Li4O5Se [C2/c], substitutional vanadium on the selenium site, 1 of 4 replaced
functional: SCAN
net spin magnetisation per cell: 1 μ_B
maximum spin magnetic moment on a single atom: 0.513 μ_B

KFeO2 [I-42d]
functional: B3PW91
computed largest Eg near the Fermi energy: 4.519 eV
computed E_LUMO − E_HOMO: 4.519 eV
maximum spin magnetic moment on a single atom: 3.912 μ_B
lab value: KFeO2 (Pbca): ordered moment 3.91 μB (for Fe)